First-principles data

## K3In2Br5 in I4/mmm, no. 139
DFT-LDA results
theoretical minimum direct band gap: 1.713 eV

## MgCd2ZnTe4 in R3m, -2.25% biaxial strain in the (0001) plane
hybrid DFT (HSE06) results
theoretical minimum direct band gap: 1.741 eV

## tetragonal BaMoO4, +3% biaxial strain in the (001) plane, other dimensions held
B3PW91 results
theoretical minimum direct band gap: 5.984 eV
lab value: unstrained BaMoO4 (scheelite, I41/a): optical gap 4.5 eV (powder, ball-milled 5 h at 500 rpm, crystallite size 24 nm, UV-Vis absorption)

## In5AlP4Sb2 in Pm
r2SCANh results
theoretical minimum direct band gap: 0.562 eV

## BeHgGe2P4 in I-4
GLLB-SC results
theoretical minimum direct band gap: 1.745 eV

## InGa2AlAs4 in I-4
N12-SX results
theoretical minimum direct band gap: 1.566 eV
harmonic mean of the directional hole effective masses: 0.177 mₑ

## ordered Cd0.75Zn0.25Se0.75Te0.25 in Pmm2, no. 25
WC results
theoretical minimum direct band gap: 0.372 eV

## Te2BiAsCl2 in Cm, no. 8
HSE06+D3(BJ) results
theoretical minimum direct band gap: 1.383 eV

## ordered Mg0.25Zn0.75S in R3m, no. 160
GW (G0W0@r2SCAN) results
theoretical minimum direct band gap: 3.705 eV
lab value: Mg0.25Zn0.75S (alloy, P63mc): band gap 3.95 eV (film, 300 K, optical transmission)

## chalcopyrite CuBSe2 in I-42d, -4.5% biaxial strain in the (001) plane
DFT (r2SCAN) results
theoretical minimum direct band gap: 2.179 eV

## GeSi2O6 in C222, -1.6% biaxial strain in the (001) plane
HSE06@PBE results
theoretical minimum direct band gap: 6.678 eV

## KO3Br in P2_1/m, no. 11, on the lattice of KO3Cl
DFT (PBEsol) results
theoretical minimum direct band gap: 4.188 eV

## Fr4AuBr3 in Cmmm, no. 65
DFT (PBEsol) results
theoretical minimum direct band gap: 3.217 eV

## BaSnO3 in R-3, no. 148, at 10 GPa
BLYP+D3 results
theoretical minimum direct band gap: 2.983 eV
lab value: BaSnO3 (Pm-3m) at ambient pressure: smallest direct gap 3.5 eV (single crystal, onset of direct absorption, approximate, ellipsometry)

## Rb2LaInTe4 in P2/m
MS1 results
theoretical minimum direct band gap: 0.396 eV

## ordered Ge0.875Si0.125 in P-4m2, no. 115, -2.4% biaxial strain in the (001) plane
GLLB-SC results
theoretical minimum direct band gap: 0.763 eV

## PbSiO4 in F-43m, no. 216, on the lattice of SnSiO4
DSH results
theoretical minimum direct band gap: 7.163 eV

## ordered Sr0.5Ca0.5Ag2GeS4 in P222, no. 16
hybrid DFT (HSE06) results
theoretical minimum direct band gap: 1.335 eV

## C7H9N in Fdd2, no. 43, at 2 GPa
DD-r2SCANH results
theoretical minimum direct band gap: 6.878 eV

## MgPbSnTe3 in P3m1, +1.5% uniaxial strain along [0001]
rSCAN results
theoretical minimum direct band gap: 0.863 eV

## C8H6N2O2Se4 in P-1, no. 2, +1.6% biaxial strain in the (100) plane
N12-SX results
theoretical minimum direct band gap: 1.381 eV

## yavapaiite-type SrGeP2O8 in C2/m, no. 12, +1.2% biaxial strain in the (001) plane
hybrid DFT (HSE06) results
theoretical minimum direct band gap: 6.498 eV
50th-percentile optical transition energy: 14.41 eV

## BaHgAsF in P4/nmm, no. 129, on the lattice of BaCdAsF
hybrid DFT (HSE06) results
theoretical minimum direct band gap: 0.280 eV

## CaLiSeF in P4/nmm, no. 129
hybrid DFT (HSE06) results
theoretical minimum direct band gap: 4.039 eV